First-principles data

Q: What does SevenNet-0+D3(BJ) (machine-learned potential) give for S1 Se3 Sn1 Zr1 in Cm, #8?
A: The volume per atom is 24.1 Å³ per atom.

Task: estimate the PBEsol result for Al2 Ga1 Li3 O6(100) in C2/m, #12 (13.0 Å film).
Answer: electron affinity 2.59 eV

Task: estimate the rev-vdW-DF2 result for B1 C1 Nb2 Ta2(10-10) in P-3m1, #164 (10.8 Å film).
Answer: work function φ 3.65 eV

Task: estimate the PBEsol result for MgCdZn3O5 in Cm.
Answer: volume per atom 12.6 Å³ per atom

Q: What does LDA give for a (11-20) slab of dibarium nitride (Ba2N) in R-3m, #166 (9.8 Å film)?
A: The work function φ is 0.72 eV.

Task: estimate the MACE-MPA-0 (machine-learned potential) result for Li_i[0] in Cd3 S4 Zn1 in P1, #1 (32-atom cell, from the pure elements).
Answer: ΔEf -0.76 eV

Q: What does r2SCAN give for B1 Co1 Ni1 in Ima2, #46?
A: The DOS near EF (about ±0.2 eV) is 0.733 states/eV per atom, the degree of spin polarisation around EF is -50.72 % and the largest local spin magnetic moment μ_spin is 1.270 μB.

Task: estimate the PBE+rVV10L result for a (100) slab of Ge1 Ni2 Si1 (about 9 Å thick, with Ti for the outermost Ge).
Answer: DOS near EF (about ±0.2 eV) 0.509 states/eV per atom

Task: estimate the PET-OMat-S+D3(BJ) (machine-learned potential) result for 4H-CdI2 in P63mc.
Answer: volume per atom 35.7 Å³ per atom
Experiment gives CdI2 (P3m1) a volume of 35.47 Å³/atom (diffraction).

Task: estimate the PBEsol result for the (100) surface of In2Ga2AlAs5 in Imm2 (4.1 Å film).
Answer: electron affinity 3.84 eV

Q: What does PBEsol give for V_Re[0] (site 2 of 2) in Ir1 Re3 in I4/mmm, #139 (32-atom cell)?
A: The DOS near EF (about ±0.4 eV) is 0.796 states/eV per atom.

Q: What does PBEsol give for V_Si[0] (next to 3 Ge, 3 Nb, 2 Si and 2 W) in Ge1 Nb1 Si3 W1 in Amm2, #38 (36-atom cell, from the pure elements)?
A: The ΔEf is 3.04 eV.

Q: What does PBEsol give for Al1 N5 Sc4(100) in C2/m, #12 (4.5 Å film)?
A: The surface energy per unit area is 3.66 J/m².

Q: What does TASK give for gallium(III) arsenide (GaAs)?
A: The theoretical widest gap in the density of states around EF is 1.492 eV and the theoretical E_LUMO − E_HOMO is 1.492 eV.
As measured, it has a band gap of 1.42 eV (300 K, bulk).

Q: What does PBEsol give for a (11-20) slab of vanadium mononitride (VN) (about 8 Å thick, with W for the outermost V) (remark: doubtful)?
A: The work function φ is 4.90 eV.

Task: estimate the revTPSS result for B1 C1 Mg1 in P-6m2, #187.
Answer: DOS near EF (about ±0.4 eV) 0.165 states/eV per atom

Task: estimate the rev-vdW-DF2 result for Bi1 Ge1 Sb1 Se4 in R3m, #160.
Answer: directional harmonic mean hole mass ⟨1/mh*⟩⁻¹ 0.289 mₑ

Q: What does PBEsol give for Ge1 Si1 Ti2(100) in C2/m, #12 (4.4 Å film)?
A: The work function φ is 3.69 eV.

Task: estimate the r2SCAN result for a neutral N vacancy (next to 6 Zr) in HfZr2CN2 in P3m1 (24-atom cell).
Answer: mean outward displacement of first-shell atoms from the defect site 0.048 Å and largest host-atom relaxation distance 0.048 Å

Task: estimate the PBE0 result for Ni2SbPS6 in P31m.
Answer: theoretical E_LUMO − E_HOMO 0.000 eV and largest local spin magnetic moment μ_spin 1.174 μB

Q: What does r2SCAN+D3(BJ) give for Sc_La in La1 O6 Ru1 Sr2 in R-3, #148 (1 in 4) (remark: not the ground state)?
A: The largest local spin magnetic moment μ_spin is 1.643 μB.

Q: What does r2SCAN give for a neutral Si interstitial in BaSc4Si3 in P4/mmm (32-atom cell)?
A: The largest host-atom relaxation distance is 0.098 Å.

Q: What does r2SCAN give for V_Si[0] (site 1 of 3) in Si1 Sn1 in Imm2, #44 (30-atom cell)?
A: The theoretical E_LUMO − E_HOMO is 0.000 eV.

Q: What does PBEsol give for α-lanthanum carbide(110) (8.3 Å film)?
A: The surface energy per unit area is 0.63 J/m².

Q: What does LDA give for tetragonal rutile stannic oxide(001) (4.9 Å film) (remark: doubtful: it includes the strain energy of another functional's geometry)?
A: The surface energy per unit area is 2.53 J/m².

Task: estimate the PBE result for B27 iron monoboride(001) (5.9 Å film) (remark: doubtful: it includes the strain energy of another functional's geometry).
Answer: surface energy per unit area 2.73 J/m²

Q: What does PBE give for a (10-10) slab of molybdenum monocarbide (MoC) (about 8 Å thick)?
A: The DOS near EF (about ±0.2 eV) is 0.416 states/eV per atom.

Q: What does LDA give for a two-dimensional (2D) nanosheet of indium(II) selenide (InSe) in R3m, #160 (3 layers)?
A: The electron affinity is 5.03 eV.
In the lab, InSe (layered, R3m) shows an electron affinity of 4.45 eV (few layers).

Q: What does PBEsol give for elemental silver (Ag) in R-3m, #166?
A: The DOS near EF (about ±0.2 eV) is 0.274 states/eV per atom and the Fermi-surface average of vF is 13.20 10⁵ m/s.

Q: What does PET-OMAD-S (machine-learned potential) give for a neutral Ga vacancy (site 2 of 6) in Ga6NP2As3 in Cm (36-atom cell, from the pure elements)?
A: The ΔEf is 3.96 eV.

Task: estimate the optB88-vdW result for Ge3 N8 Si3 in Pm, #6.
Answer: theoretical widest gap in the density of states around EF 2.949 eV and theoretical E_LUMO − E_HOMO 2.949 eV

Q: What does PBE give for N6 Sc5 Y1 in C2/m, #12?
A: The unit-cell parameter a is 10.76 Å, the b is 3.243 Å, the c-axis length is 9.185 Å, the D_calc is 4.555 g/cc, the average nearest-neighbour interatomic distance is 2.245 Å and the β (conventional cell) is 115.2 deg.